Simulation summary

We ran LDA on cubic InOSn3 in Pm-3m, cubic (+2% equibiaxial strain in (001), other strain components zero) (remark: without LO-TO splitting) and found that its highest optical phonon frequency at Γ is 85 cm^-1.

We ran GGA-PBEsol on orthorhombic Se2SnTe2Zn3 in Amm2, orthorhombic (remark: without LO-TO splitting) and found that its highest optical phonon frequency at Γ is 219 cm^-1.

When CaAg4P2 in R-3m is calculated with MACE-MPA-0 (machine-learned potential) (remark: without LO-TO splitting), the highest optical phonon frequency at Γ is 208 cm^-1.

We ran r²SCAN on ZnInAlS4 in I-4 (remark: without LO-TO splitting) and found that its highest optical phonon frequency at Γ is 446 cm^-1.

When rhombohedral AlO6V3 in R3, rhombohedral is calculated with r²SCAN (remark: not the ground state; without LO-TO splitting), the highest optical phonon frequency at Γ is 660 cm^-1.

When InAl3Sb4 in Pmm2 (+1.6% uniaxial strain along [100], other dimensions held) is calculated with GGA-PBEsol (remark: without LO-TO splitting), the highest optical phonon frequency at Γ is 318 cm^-1.

We ran HSE06+D3(BJ) on orthorhombic AsFO in Pna2_1, orthorhombic (+3% axial strain in the [001] direction) (remark: without LO-TO splitting) and found that its highest optical phonon frequency at Γ is 839 cm^-1.

We ran GGA-PBEsol on trigonal C6Hf2Ta3W in P-3m1, trigonal (remark: without LO-TO splitting) and found that its highest optical phonon frequency at Γ is 699 cm^-1.

We ran r²SCAN on orthorhombic TaW3 in Immm, orthorhombic (ε_biax = +1% in the (001) plane) (remark: without LO-TO splitting) and found that its highest optical phonon frequency at Γ is 212 cm^-1.

When monoclinic Te4V2Zn in C2/m, monoclinic is calculated with r²SCAN (remark: without LO-TO splitting), the highest optical phonon frequency at Γ is 245 cm^-1.

We ran r²SCAN on cubic La3OSn in Pm-3m, cubic (ε_biax = +0.8% in the (001) plane) (remark: without LO-TO splitting) and found that its highest optical phonon frequency at Γ is 342 cm^-1.

We ran r²SCAN on trigonal Ga2InN3 in P3m1, trigonal (lattice parameters set to InAl2N3 values) (remark: without LO-TO splitting) and found that its highest optical phonon frequency at Γ is 781 cm^-1.

We ran GGA-PBEsol on rhombohedral S2Sb3 in R-3m, rhombohedral (remark: without LO-TO splitting) and found that its highest optical phonon frequency at Γ is 220 cm^-1.

When rhombohedral ordered Sn0.3Ge0.7 in R3m, rhombohedral is calculated with PET-OMAD-S (machine-learned potential) (remark: without LO-TO splitting), the highest optical phonon frequency at Γ is 265 cm^-1.

We ran GGA-PBEsol on monoclinic SSeSn5Te3 in Cm, monoclinic (lattice parameters set to Ge5SSeTe3 values) (remark: without LO-TO splitting) and found that its highest optical phonon frequency at Γ is 235 cm^-1.

We ran HSE on LaNiAl3 in I-4m2 (remark: without LO-TO splitting) and found that its highest optical phonon frequency at Γ is 402 cm^-1.

When rhombohedral CdMgO6Sn2 in R3, rhombohedral is calculated with MACE-MPA-0 (machine-learned potential) (remark: without LO-TO splitting), the highest optical phonon frequency at Γ is 670 cm^-1.

We ran r²SCAN on monoclinic AgGaMgTe3 in Cm, monoclinic (remark: without LO-TO splitting) and found that its highest optical phonon frequency at Γ is 263 cm^-1.

We ran GGA-PBEsol on orthorhombic AlN7Sc6 in Immm, orthorhombic (ε_biax = -1.6% in the (001) plane) (remark: without LO-TO splitting) and found that its highest optical phonon frequency at Γ is 700 cm^-1.

When chalcopyrite silver thiogallate (+3% equibiaxial strain in (110), other strain components zero) is calculated with GGA-PBEsol (remark: without LO-TO splitting), the highest optical phonon frequency at Γ is 321 cm^-1. In experiments on unstrained AgGaS2 (I-42d), the highest zone-centre phonon is 368 cm⁻¹ (a transverse E mode).

We ran r²SCAN on tetragonal Al2As5Ga2In in I-4m2, tetragonal (-1.5% axial strain in the [110] direction) (remark: without LO-TO splitting) and found that its highest optical phonon frequency at Γ is 387 cm^-1.

When Au3Cu2 in Immm is calculated with HSE (remark: without LO-TO splitting), the highest optical phonon frequency at Γ is 182 cm^-1.

We ran SevenNet-0 (machine-learned potential) on trigonal Al3NiRu2 in P-3m1, trigonal (remark: without LO-TO splitting) and found that its highest optical phonon frequency at Γ is 272 cm^-1.

When trigonal C4SiTiV2 in P3m1, trigonal (+2.25% axial strain in the [0001] direction) is calculated with HSE (remark: without LO-TO splitting), the highest optical phonon frequency at Γ is 752 cm^-1.